Computed values

compound	symmetry	system	theory	result	experiment
Fe7Co	I4/mmm	-	N12	magnetic moment 2.2 μ_B/atom	-
GeSiC	I-4m2	+3% biaxial strain parallel to (001)	HSE06	computed bandgap 0.4 eV	-
CsMg2Cd2As3	P4mm	-	HSE06	average volume per atom 28 A^3/atom	-
NiAuCuIn	P4222	-	r²SCAN	average volume per atom 15 A^3/atom	-
Zr2MoGe2	P4/mbm	-	PBEsol	ΔEf -0.7 eV/atom	-
TiV2Co	Immm	-	PBEsol	K0 196 GPa	-
NiAs-type MgTe	P63/mmc	+1.5% biaxial strain parallel to (0001)	TPSS	computed lowest direct bandgap 1.875 eV	unstrained MgTe (F-43m): band gap = 3.5 eV (quoted in the Experimental column of Table 1)
CuGaSi2O6	R3	under 10 GPa pressure	GLLB-SC	computed bandgap 3.0 eV	-
K2NiF4-type Sr2SnO4	I4/mmm	under 3 GPa pressure	HSE06	average volume per atom 15 A^3/atom	-
LaAuO2	Pnnm	+0.5% biaxial strain parallel to (010)	HSE06	me* 0.38 m₀	-
PbN3I	P21/m	-	PBEsol	refractive index at 193 nm 1.163; extinction coefficient κ (λ = 193 nm) 1.672; direction-averaged n(0) 2.597	-
Ti2CoVSi2	R3m	-	PBEsol	average volume per atom 14 A^3/atom	-
Pt6Cu8SnPb	P-1	-0.5% biaxial strain parallel to (001)	r²SCAN	maximum first-shell bond length around platinum 2.856 Å; strain perpendicular to the (001) plane 0.555 %	-
SrNi2SiGe	I4mm	-	TM	ΔEf -0.6 eV/atom	-
NaGeP	R3m	-	PET-OMat-S (machine-learned potential)	average volume per atom 22 A^3/atom	-
PbSnMgSe3	P21/m	-	HSE06	average volume per atom 30 A^3/atom	-